Simulation summary

Q: What does PET-MAD-S 1.6 (machine-learned potential) give for intermetallic BaAu (space group #62)?
A: The atomic volume is 33.2 Å³/atom.
Experimentally, BaAu (Pnma) has a volume of 32.83 Å³/atom (diffraction).

Task: estimate the mTASK result for intermetallic TaFe (space group #221) (magnetic configuration: parallel).
Answer: mean density of states in a window of roughly ±0.4 eV centred on E_F 0.622 states/eV per atom, spin polarization near E_F 25.70 % and maximum spin magnetic moment on a single atom 2.307 μB

Q: What does SevenNet-0 (machine-learned potential) give for FeTi2Si2 (space group P4/mbm)?
A: The bulk elastic modulus is 145 GPa.

Q: What does PBEsol give for Mg2Cd3S3Se2 (space group #44) ([001] axis strained uniaxially by -0.5%)?
A: The computed VBM–CBM gap is 1.33 eV.

Q: What does PBEsol give for Hf3Rh2AuAl3 (space group P-62m)?
A: The mean density of states in a window of roughly ±0.2 eV centred on E_F is 0.310 states/eV per atom.

Q: What does PBEsol give for Nb3C4 (niobium carbide) (space group #71)?
A: The enthalpy of formation is 0.22 eV/atom.

Task: estimate the r2SCAN result for lead metastannate (space group #148).
Answer: G_VRH 22.94 GPa, Hill Young's modulus E_H 56.71 GPa, elastic tensor component C11 155.4 GPa, elastic tensor component C12 59.68 GPa and elastic tensor component C13 17.79 GPa

Task: estimate the PBEsol+DMFT result for Mg7CuO8 (magnesium copper oxide) (space group #166) (pressurized to 5 GPa).
Answer: largest paramagnetic-state d-shell local moment at long times 0.923 μB and maximum equal-time d-shell moment 0.961 μB

Task: estimate the HSE06 result for Ce2Se2BrCl (space group #115).
Answer: maximum spin magnetic moment on a single atom 0.983 μB

Task: estimate the PBEsol result for Ga2As2Se3Te3 (space group #10) ([010] axis strained uniaxially by -0.5%).
Answer: atomic volume 24.1 Å³/atom

Task: estimate the PET-MAD-S 1.6 (machine-learned potential) result for SnGe3Pb6 (space group #119) ((001) plane strained biaxially by -1.5%).
Answer: energy relative to the unstrained structure 2.543 meV atom⁻¹ and mean in-plane stress σ_∥ (positive = tensile) -0.769 GPa

Task: estimate the r2SCAN result for Zr2MnIr2CuAl2 (space group #42) ((100) plane strained biaxially by +1.5%).
Answer: longest Ir–neighbour distance in the first coordination sphere 3.242 Å and out-of-plane strain normal to (100) -1.228 %

Q: What does r2SCAN give for In4BP5 (space group #119)?
A: The polycrystalline shear wave velocity is 2.755 km/s and the elastic Debye temperature θ_D is 324.5 K.

Task: estimate the HSE06 result for Sc5Hf3N8 (scandium hafnium nitride) (space group #166).
Answer: mean density of states in a window of roughly ±0.4 eV centred on E_F 0.171 states/eV per atom

Task: estimate the r2SCAN result for RbPrS2 (rubidium praseodymium sulfide) (space group #166).
Answer: enthalpy of formation -2.16 eV/atom

Q: What does PBEsol give for intermetallic Mn6ZnSn (space group #187) (lattice fixed to that of Mn6ZnGe)?
A: The mean NN distance is 2.407 Å and the Sn-site bond length averaged over the 12 nearest neighbours is 2.555 Å.

Q: What does r2SCAN give for intermetallic NbV2Sn (space group #40)?
A: The density is 7.965 g/cm³, the mean NN distance is 2.591 Å, the a is 5.090 Å, the lattice parameter b is 6.961 Å, the cell parameter along the c axis is 7.378 Å and the Sn-site bond length averaged over the 12 nearest neighbours is 2.844 Å.

Q: What does HSE06 give for Gd2Ni8GaGe (space group Immm)?
A: The mean density of states in a window of roughly ±0.4 eV centred on E_F is 0.394 states/eV per atom, the spin polarization near E_F is 6.54 % and the maximum spin magnetic moment on a single atom is 7.144 μB.

Q: What does MACE-MPA-0 (machine-learned potential) give for Hf2AlN (hafnium aluminum nitride) (space group #166)?
A: The G_VRH is 72.94 GPa, the Hill Young's modulus E_H is 190.6 GPa, the elastic tensor component C11 is 262.0 GPa, the elastic tensor component C12 is 89.69 GPa, the elastic tensor component C13 is 125.4 GPa and the elastic tensor component C33 is 276.1 GPa.

Task: estimate the vdW-DF-cx result for L12 Ag3In.
Answer: mean density of states in a window of roughly ±0.2 eV centred on E_F 0.299 states/eV per atom and average band velocity magnitude at E_F 12.41 10⁵ m/s

Task: estimate the PET-MAD-S 1.6 (machine-learned potential) result for LiMoPO (space group Pmma) (-2.4% biaxial strain in the (100) plane).
Answer: atomic volume 13.7 Å³/atom

Task: estimate the PBEsol result for Cd3Zn4SSe6 (space group #8) ([010] axis strained uniaxially by -0.75%).
Answer: atomic volume 24.2 Å³/atom

Q: What does HSE06 give for Al2Se3S2 (space group #8) ([010] axis strained uniaxially by +1%)?
A: The computed VBM–CBM gap is 2.74 eV.

Task: estimate the HSE06+D3 result for Al6Te2Se3S (space group #156) ((0001) plane strained biaxially by -2%).
Answer: computed VBM–CBM gap 1.28 eV